Calculated properties

Crystal & Symmetry & Case & Theory & Remark & Result & experiment \\
\hline
(0001)-oriented KMo$_3$Te$_3$ surface & P6$_3$/m, hexagonal & 9.1 Å slab & GGA-PBE & - & conduction band minimum below the vacuum level 3.97 eV & - \\
(101)-oriented KInTe$_2$ surface & I4/mcm, tetragonal & 5.7 Å slab & PET-MAD-S 1.6 (machine-learned potential) & - & surface energy σ 0.18 J m⁻² & - \\
Si2CGe & P3m1 & neutral C vacancy, 36-atom cell & GGA-PBEsol & - & mean radial displacement of the defect's first coordination shell (positive outward) -0.243 Å; largest displacement of a host atom 1.518 Å & - \\
In4Ga2P3As3 & P1 & neutral In vacancy (site 1 of 4), 24-atom cell, from the pure elements & r²SCAN & doubtful & ΔE$_f$ 4.05 eV & - \\
(100)-oriented Nb$_2$CN surface & Imm2, orthorhombic & 6.0 Å slab & GGA-PBE & - & mean nearest-neighbour distance 2.114 Å; z$_{max}$ − z$_{min}$ of the slab's atomic positions 4.272 Å; minimum atomic pair distance r$_{min}$ 2.025 Å & - \\
GeSi$_2$O$_6$ & C2, monoclinic & - & HSE06@PBE & - & calculated max. energy gap near E$_F$ 6.693 eV; calculated energy of the lowest unoccupied state relative to the highest occupied state 6.693 eV & - \\
Ta$_5$B$_6$ & Cmmm, orthorhombic & - & r²SCAN & - & lattice parameter along the a axis 3.144 Å; b-axis lattice constant 22.65 Å; lattice constant c 3.287 Å & a = 3.139, b = 22.602, c = 3.289 Å (diffraction, on the paper's own axes) \\
Y$_2$ScAlN$_4$ & R-3m, rhombohedral & - & SevenNet-0 (machine-learned potential) & - & elastic modulus C$_{44}$ 98.20 GPa & - \\
ordered InSe$_{0.5}$S$_{0.5}$ & Cm, monoclinic & - & HSE06@PBE & - & calculated lowest direct bandgap 1.205 eV & - \\
(10-10)-oriented PbCdS$_2$ surface & R-3m, rhombohedral & 4.6 Å slab & PBE+D3(BJ) & doubtful: it includes the strain energy of another functional's geometry & surface energy σ 0.55 J m⁻² & - \\
In2NAs & R3m & (11-20) surface, 7.7 Å film & GGA-PBEsol & - & surface energy σ 0.38 J m⁻² & - \\
ordered Si$_{0.75}$Ge$_{0.25}$O$_2$ & P-4m2, tetragonal & - & GGA-PBE & - & formation energy from the elements -2.47 eV per atom & - \\
Zn & Cmcm & - & GGA-PBEsol & - & electronic DOS in a window of about ±0.4 eV centered on the Fermi energy 0.205 states/eV per atom; direction-averaged Drude plasma frequency 9.257 eV; (ρλ)_avg over directions 9.028 10⁻¹⁶ Ω m² & Zn (P63/mmc): plasma energy = 10 eV \\
(100)-oriented Sc$_5$InN$_6$ surface & C2/m, monoclinic & 14.3 Å slab & GGA-PBE & doubtful: the gap is so narrow that the bands may be crossed or inverted & calculated bandgap energy 0.14 eV & - \\
(001)-oriented IrPt$_2$ surface & Immm, orthorhombic & 16.7 Å slab & GGA-PBE & - & surface energy σ 1.86 J m⁻² & - \\
Li2TaNbO6 & R-3 & (11-20) surface, 5.2 Å film & r²SCAN & - & conduction band minimum below the vacuum level 3.31 eV & - \\